* romarchite (tin monoxide): QSGW with the vertex QP energy gap at the vertex-corrected QSGW level 1.03 eV, minimum direct band gap from QSGW with vertex corrections 3.17 eV; vs experiment: band gap = 0.7 eV (indirect, approximate), smallest direct gap = 2.27 eV
* monoclinic HgSe2Te in C2/m: QSGW with the vertex QP energy gap at the vertex-corrected QSGW level 0.95 eV, minimum direct band gap from QSGW with vertex corrections 1.13 eV
* wurtzite gallium nitride in P6_3mc: QSGW with the vertex QP energy gap at the vertex-corrected QSGW level 3.89 eV, minimum direct band gap from QSGW with vertex corrections 3.89 eV; vs experiment: band gap = 3.4 eV (wurtzite, optical), band gap = 3.5 eV (wurtzite, 300 K)